compound & space group & experimental value & method & atomic volume [A^3/atom] \\
\hline
IrI2F2 & Cmmm & - & rev-vdW-DF2 & 20.4 \\
KHg$_{4}$ & I4/mmm, tetragonal & - & PBE & 33.4 \\
CsRbCl$_{2}$ & Fm$\bar{3}$m, cubic & - & r²SCAN+rVV10 & 31.9 \\
ScNiP & P$\bar{6}$2m, hexagonal & - & r2SCAN & 13.9 \\
LuHCl$_{2}$ & R3m, rhombohedral & - & r²SCAN+rVV10 & 18.4 \\
HgMo$_{3}$Te$_{2}$Se$_{4}$ & P$\bar{6}$m2, hexagonal & - & r²SCAN+rVV10 & 24.1 \\
CsInF$_{2}$ & C2/c, monoclinic & - & r2SCAN & 24.6 \\
defect chalcopyrite Hg$_{2}$GeSe$_{4}$ & I$\bar{4}$, tetragonal & volume 25.93 Å³/atom (diffraction) & HSE06 & 27.4 \\
NaMgPtH6 & F-43m & - & r2SCAN & 8.8 \\
HfSiSe & P4/nmm & volume 18.27 Å³/atom (diffraction) & rev-vdW-DF2 & 18.0 \\
SrAg$_{2}$In & Pmma, orthorhombic & - & r2SCAN & 25.0 \\
WO$_{2}$F & P4/mmm, tetragonal & - & r²SCAN+rVV10 & 14.3 \\